First-principles data

compound, space group, system, method, remark, volume per atom [Å³ per atom], experimental value
ordered Zr0.5Hf0.5O2, Pnc2, -, r2SCAN, -, 12.4, -
Mg2ZnSSe2, I-4m2, -, r2SCAN, -, 23.9, -
BiRuO3, R3c, -3% [0001] uniaxial strain, MACE-MPA-0 (machine-learned potential), -, 12.6, -
AlB2-type hafnium diboride, -, -, r2SCAN, -, 9.9, volume = 9.90 Å³/atom (diffraction)
AuAg2PdIn, R3m, -, r2SCAN, -, 17.9, -
Hf2CSi, R-3m, -, PBE, -, 15.6, -
Ga7P5As2, R3m, (10-10)-plane biaxial strain: -1.5%, GFN1-xTB (tight binding), -, 22.5, -
ordered Ga0.2Al0.8As, Imm2, +0.5% [001] uniaxial strain, PBE, -, 23.8, -
cubic Laves phase Be2Ta, -, -, r2SCAN, -, 11.5, -
ordered Mg0.2Zn0.8O, I-4m2, (100)-plane biaxial strain: -3%, PBE, -, 11.9, -
PbZnS2, R-3m, 4 GPa, PBEsol, -, 19.8, -
Mn3CoPdNi, P4mm, -, PET-OMat-S (machine-learned potential), -, 13.0, -
NiPtF6, R-3, (0001)-plane biaxial strain: +0.75%, PET-OMat-S (machine-learned potential), -, 12.9, unstrained NiPtF6 (R-3): volume = 12.00 Å³/atom (diffraction)
ordered Ge0.5Si0.5O2, I-4, (001)-plane biaxial strain: +1.5%, r2SCAN, -, 15.6, -
PdNi3Si4, Pm, -, PBEsol, -, 12.5, -
In4AsN3, P-43m, +0.75% uniaxial strain along [111], PBE, -, 18.9, -
HfRu2NiSi4, Pm, +1% [001] uniaxial strain, r2SCAN, -, 14.4, -
D023 zirconium trialuminide, -, 6 GPa, r2SCAN, -, 16.4, ZrAl3 (I4/mmm) at ambient pressure: volume = 17.28 Å³/atom (diffraction)
IrPt7, Cmmm, -, PET-OMat-S (machine-learned potential), -, 15.5, -
NbMoGe2Si2, F222, -0.75% [100] uniaxial strain, CHGNet 0.3.0 (machine-learned potential), -, 15.0, -
HfZr2SiO8, P2/m, -, PBEsol, -, 11.4, -
TaNbMo2P4, Amm2, (001)-plane biaxial strain: +1.5%, PBE, -, 15.5, -
SiGeAs2O, P2_1, -, PBEsol, -, 20.3, -
CSi5, P-6m2, +1% biaxial strain in the (0001) plane, SevenNet-0 (machine-learned potential), -, 16.6, -
HfZrTi2Ge4Si4, C222, +1.5% [010] uniaxial strain, PBEsol, -, 15.9, -
ordered Sn0.5Ge0.5, Pmm2, -2% [010] uniaxial strain, GFN1-xTB (tight binding), -, 28.2, -
WMoN2, Pmm2, -, PBE, -, 10.3, -
ordered W0.5Mo0.5O3, P4/nmm, (110)-plane biaxial strain: -0.5%, PBE, -, 14.2, -
ordered MoS1.75Se0.25, Pm, -, GFN1-xTB (tight binding), doubtful: it relaxed to a cell whose proportions differ from the given one's by over 8%, 18.2, -
GaAlPSb, P3m1, -, LDA, -, 23.8, -
SiSn, Pm-3m, -, GFN1-xTB (tight binding), -, 17.2, -
TiSiC2, P3m1, -1% biaxial strain in the (0001) plane, r2SCAN, -, 11.5, -